Computed values

[MACE-MPA-0 (machine-learned potential)] CaRh2Ge2 [I4/mmm], (100) surface, 6.2 Å film: surface energy = 1.29 J/m²
[HSE] (010)-oriented RbSr₂TaO₅ surface [Immm, no. 71], 6.2 Å film: computed band gap = 3.33 eV
[GGA-PBEsol] Ta3As [I-4]: volume = 16.8 Å³ per atom [expt.: Ta3As (C2/c): volume 17.00 Å³/atom (diffraction)]
[BEEF-vdW] Ta5GaB2 [Fmmm], neutral Ga-on-Ta antisite (14-fold site), 32-atom cell: density of states within about 0.4 eV of the Fermi level = 0.405 states/eV per atom
[BEEF-vdW] SnGe [Cm], neutral H interstitial, 36-atom cell: density of states within about 0.4 eV of the Fermi level = 0.160 states/eV per atom
[PET-OMat-S (machine-learned potential)] Ti₈Fe₃CoIn₄ [P1, no. 1]: volume = 16.9 Å³ per atom
[GGA-PBEsol] ordered Mg₀.₅Zn₀.₅Al₂O₄ [R3m, no. 160], v_Zn× center, 56-atom cell: computed widest gap near the Fermi level = 3.432 eV, computed gap between filled and empty levels = 0.000 eV
[r²SCAN] MnCo₅Ni₂ [P4/mmm, no. 123]: density of states within about 0.4 eV of the Fermi level = 0.781 states/eV per atom, spin polarisation near the Fermi level = -62.43 %, largest spin moment on one atom = 3.554 μB